Computed values

ordered Sn₀.₂₅Si₀.₂₅Ge₀.₅ (space group Pm), Sb_Ge defect (site 2 of 6), 1 of 12 replaced by PBE → lattice constant a 7.282 Å, b lattice parameter 4.212 Å, lattice parameter c 10.34 Å, average distance from the dopant site to its 4 nearest neighbors 2.762 Å, relative change in volume per atom 2.673 %
Ni₂Pt₃CoFe₂ (space group R3m) by PET-OMat-S (machine-learned potential) (remark: doubtful: the cell and its end members may not have kept one structure) → mixing energy relative to FeCo₂Ni and FePt₂Ni in the R3m structure 24.98 meV per atom
ordered Sn₀.₂₅Si₀.₇₅ (space group R3m), (112̄0) surface plane, slab thickness 4.1 Å, H-passivated by HSE06@PBE → calculated energy band gap 2.7 eV
ZrSi, (010)-oriented film, thickness ≈ 8 Å by PBE → D(E) averaged from about 0.2 eV below to about 0.2 eV above EF 0.477 states/eV per atom
ordered Ta₀.₈Nb₀.₂C (space group R3̄m), Hf_Ta defect (site 2 of 2), 25% Hf-doped by LAK → D(E) averaged from about 0.4 eV below to about 0.4 eV above EF 0.259 states/eV per atom
ordered Hf₀.₇₅Ti₀.₂₅O₂ (space group I4̄2m), v_Hf⁰ defect (8-fold site), 24-site supercell by PBE → M_tot per cell 4 Bohr magnetons, maximum spin magnetic moment on a single atom 0.606 Bohr magnetons
NbTaAsP (space group Imm2), Ge_As defect, 1 of 9 replaced by r2SCAN (remark: doubtful: it includes the strain energy of another functional's geometry) → substitution energy E_sub 1.1 eV
L10 GaMn, (101) surface plane, 10.9 Å slab by PBEsol → magnetic moment per atom 1.4 Bohr magnetons per atom
SrFI (space group P4/nmm) by PBE → lattice constant a 4.257 Å, lattice parameter c 9.973 Å, D_calc 4.291 g cm⁻³, mean NN distance 2.834 Å, mean separation ⟨d⟩ between strontium and its 4 closest neighbors 2.529 Å [experimental value: a = 4.253 Å]
Au3CuSn4 (space group C2/m) by SevenNet-l3i5 (machine-learned potential) → bulk modulus B 71 GPa
W₂B (space group I4/mcm), Ta_W defect, 1 of 16 replaced by r2SCAN+SOC (remark: doubtful: it includes the strain energy of another functional's geometry) → substitution energy E_sub -0.7 eV
ordered In₀.₅Al₁.₅O₃ (space group R3) by PBE+D3 (remark: doubtful: it includes the strain energy of another functional's geometry) → E_form -2.7 eV per atom
CrSe2, sheet by r2SCAN → vacuum work function 6.1 eV
Al₃BN₄ (space group Cmc2₁), Cuᵢ⁰ defect, 32-site supercell by r2SCAN+D3(BJ) → M_tot per cell 1 Bohr magnetons, maximum spin magnetic moment on a single atom 0.064 Bohr magnetons
SnIn₂CdO₆ (space group P3̄m1), Hg_In defect, 12.5% Hg-doped by HSEsol (remark: doubtful) → M_tot per cell 1 Bohr magnetons, maximum spin magnetic moment on a single atom 0.258 Bohr magnetons
Al₄In₄ScY₃N₁₂ (space group P3m1), v_N⁰ defect (site 1 of 6), 24-site supercell by PBE (remark: doubtful) → M_tot per cell 0.426 Bohr magnetons, maximum spin magnetic moment on a single atom 0.140 Bohr magnetons
C54 TiSi₂ (space group Fddd), (001) surface plane, 8.5 Å slab by LDA → D(E) averaged from about 0.2 eV below to about 0.2 eV above EF 0.735 states/eV per atom
eta2-CuAl (space group C2/m), (010) surface plane, 8.0 Å slab by r2SCAN → vacuum work function 4.7 eV
Pt4SSe3Te4 (space group P3m1), As substituting for Te (site 2 of 4), 8.33% As by PBE+D3(BJ) → D(E) averaged from about 0.4 eV below to about 0.4 eV above EF 0.345 states/eV per atom
AgCuBr₂ (space group P4̄m2), S_Br defect, 1 of 16 replaced by PBEsol → lattice constant a 4.010 Å, lattice parameter c 6.115 Å, average distance from the dopant site to its 4 nearest neighbors 2.259 Å, relative change in volume per atom -1.779 %
AgNaCl₂ (space group P4/mmm), S_Cl defect (next to 4 Ag and 2 Na), 1 of 16 replaced by PET-OMat-S (machine-learned potential) → substitution energy E_sub 1.7 eV
In₂Ni₃Sb₂ (space group C2/m), (001) surface plane, 15.4 Å slab by PET-OMat-S (machine-learned potential) → surface energy σ 0.9 J m-2
ordered Rb₀.₅K₀.₅Ba₃ (space group P6̄m2), v_Ba⁰ defect (site 2 of 2), 24-site supercell by r2SCAN → D(E) averaged from about 0.4 eV below to about 0.4 eV above EF 1.581 states/eV per atom
ordered W₀.₅Mo₀.₅N (space group P3̄m1) by r2SCAN → D(E) averaged from about 0.2 eV below to about 0.2 eV above EF 0.427 states/eV per atom, average Fermi velocity 7.578 10⁵ m/s